TaMo2WO8 (space group P2/m) / PBEsol / density of states N(E) averaged over approximately EF ± 0.4 eV 0.418 states/eV per atom
GaIr2Fe4Si (space group P-4m2) / r²SCAN / density of states N(E) averaged over approximately EF ± 0.2 eV 0.525 states/eV per atom / spin polarisation in the vicinity of the Fermi level -27.21 % / shear modulus (VRH average) 59.56 GPa / polycrystalline Young's modulus (Hill) 163.2 GPa / C11 336.9 GPa / C12 87.56 GPa
LaY3Ag4O4 (space group I4mm), +2% biaxial strain in the (100) plane / optPBE-vdW / density of states N(E) averaged over approximately EF ± 0.4 eV 0.239 states/eV per atom
μ-Co7Nb6 / LDA / density of states N(E) averaged over approximately EF ± 0.4 eV 1.430 states/eV per atom / max. atomic spin moment ms 0.000 μB
VAu4 (space group C2/m), +3% biaxial strain in the (100) plane / MACE-MPA-0 (machine-learned potential) / volume 17.6 Å³ per atom
CdGaInO4 (space group R3m) / MS2 / directionally averaged hole effective mass (harmonic mean) 1.088 m0
lanthanum dititanate (space group C2/m) / PBEsol / volume 16.2 Å³ per atom; vs lab value: La2Ti2O7 (P21): volume = 12.65 Å³/atom (diffraction)
Ge2BiSc3Te8 (space group Pm), +1.5% strain applied along the [010] axis / r²SCAN+rVV10 / E_strain 1.176 meV atom⁻¹ / uniaxial stress (+ tensile, − compressive) 0.877 GPa
Ca2VO3 (space group Immm) / PET-OMat-S (machine-learned potential) / volume 12.9 Å³ per atom
NiCo2HfSi5 (space group P3m1), +0.8% strain applied along the [0001] axis / r²SCAN / density of states N(E) averaged over approximately EF ± 0.2 eV 0.350 states/eV per atom / E_strain 0.468 meV atom⁻¹ / uniaxial stress (+ tensile, − compressive) 1.452 GPa
Cs2LiAlH6 (space group Fm-3m), on the lattice of Rb2LiAlH6 / PBEsol / threshold energy for strong absorption (10 per micrometer) 4.386 eV / reflectivity at 589 nm 15.24 % / refractive index at 589 nm 2.280 / absorption index k at 589 nm 0.000 / refractive index at 193 nm 1.317 / absorption index k at 193 nm 1.457
PbZrN2 (space group I-42d) / r²SCAN / theoretical density 7.276 g/cc / avg. NN distance rNN 2.204 Å / lattice parameter along the a axis 5.554 Å / length of lattice vector c 9.659 Å / average Pb-site bond length (4 nearest neighbors) 2.583 Å
MnNi3La2Si4 (space group P-4m2) / PBEsol / frequency of the lowest Γ-point optical mode (negative values denote imaginary frequencies) 102.5 cm-1
SiBi4Se7 (space group P-3m1) / r²SCAN+rVV10 / volume 27.5 Å³ per atom
tin(IV) fluoride (space group C2/c), under 3 GPa pressure / HISS (remark: doubtful) / directionally averaged hole effective mass (harmonic mean) 2.463 m0
Al3Ga4Sb4As3 (space group Imm2) / r²SCAN / theoretical direct gap Eg,dir 0.823 eV
In9GdCa2 (space group I4/mmm) / PBEsol / theoretical density 7.170 g/cc / avg. NN distance rNN 3.253 Å / lattice parameter along the a axis 6.538 Å / length of lattice vector c 27.54 Å / average Gd-site bond length (12 nearest neighbors) 3.258 Å
Ba2CdS3 (space group P-3m1) / SevenNet-0 (machine-learned potential) / frequency of the lowest Γ-point optical mode (negative values denote imaginary frequencies) 24.06 cm-1
BiMgRbCl6 (space group P312), under 4.5 GPa pressure / HSE06 / theoretical bandgap energy 4.91 eV
MgNa4Si2Se6 (space group C2), -3% strain applied along the [100] axis / B1WC / theoretical bandgap energy 3.71 eV; vs lab value: unstrained MgNa4Si2Se6 (C2): band gap = 2.85 eV (UV-vis-NIR diffuse reflectance)
PbRuNbLi (space group F-43m) / r²SCAN / directionally averaged hole effective mass (harmonic mean) 0.606 m0 / shear modulus (VRH average) 54.47 GPa / polycrystalline Young's modulus (Hill) 145.9 GPa / C11 207.8 GPa / C12 123.8 GPa
K6AsBi (space group P-6m2), (10-10) biaxial strain, ε = +0.5% / HSE06 / volume 41.9 Å³ per atom
Ga3Al5P4As4 (space group P1) / HSE06 / volume 17.4 Å³ per atom
W3TaS5Te3 (space group P3m1), (0001) in-plane biaxial strain of -2.25%, no out-of-plane cell relaxation / HSE06+D3(BJ) / theoretical bandgap energy 0.00 eV